Simulation summary

Q: What does HSE06 give for MgAs2 (#33)?
A: The calculated electronic band gap is 1.80 eV.

Q: What does CAM-B3LYP give for MgCd3Se4 (Pmm2)?
A: The calculated electronic band gap is 4.49 eV.

Q: What does HSE12s give for ZrMnZn4 (#216)?
A: The calculated electronic band gap is 0.00 eV.

Q: What does r2SCAN give for V3CN2 (#71)?
A: The calculated electronic band gap is 0.00 eV.

Task: estimate the HSE06 result for RbCu4S3 (#123) (using the KCu4S3 cell parameters).
Answer: calculated electronic band gap 0.00 eV

Task: estimate the HSE06 result for In4PNSb2 (#38).
Answer: calculated electronic band gap 0.00 eV

As measured, NaNbO3 (orthorhombic perovskite, Pbcm) has a band gap of 3.45 eV.
Q: What does r2SCAN give for sodium niobium oxide (#99)?
A: The calculated electronic band gap is 2.17 eV.

Experimentally, Ti3Pt (Pm-3n) at ambient pressure has a band gap of 0 eV (a metal, no gap).
Q: What does HSE06 give for Ti3Pt (Pm-3n) (at 4.5 GPa)?
A: The calculated electronic band gap is 0.00 eV.

Q: What does HSEsol give for Nb4Cr (I4/m)?
A: The calculated electronic band gap is 0.00 eV.

Q: What does PBEsol+D3 give for NaCdP (#216) (using the NaCdAs cell parameters)?
A: The calculated electronic band gap is 0.00 eV.

Q: What does r2SCAN give for CoSi (P63/mmc)?
A: The calculated electronic band gap is 0.00 eV.

In experiments on PbBiO2Cl (Cmcm), the optical gap is 2.45 eV (at an unstated temperature, by diffuse reflectance, on a powder).
Q: What does LDA give for perite PbBiO2Cl?
A: The calculated electronic band gap is 1.84 eV.

Q: What does r2SCAN give for HgSb2Se2Cl2 (#12) (under biaxial strain of +0.8% in the (001) plane)?
A: The calculated electronic band gap is 1.13 eV.

Q: What does HSE06 give for CsCu3S2 (C2/m)?
A: The calculated electronic band gap is 1.72 eV.

Q: What does HSE06 give for TaRh2Al3 (#99) (using the TaAg2Al3 cell parameters)?
A: The calculated electronic band gap is 0.00 eV.

Q: What does HSE06 give for Mg2HgN2 (#139) (remark: doubtful)?
A: The calculated electronic band gap is 0.38 eV.